DFT results

- pyrite-type ruthenium dioxide, substitutional carbon on the oxygen site (C_O), sublattice concentration 1/16: PBEsol electronic DOS in a window of about ±0.4 eV centered on the Fermi energy 0.544 states/eV per atom
- titanium diselenide (R-3m, rhombohedral), ultrathin sheet, 2L: LDA calculated band gap E_g 0.0 eV [observed: TiSe2 (normal phase, 2 trilayers, P-3m1): band gap 0.05 eV (few layers, film, 2 layers, 300 K, ARPES lineshape fitting)]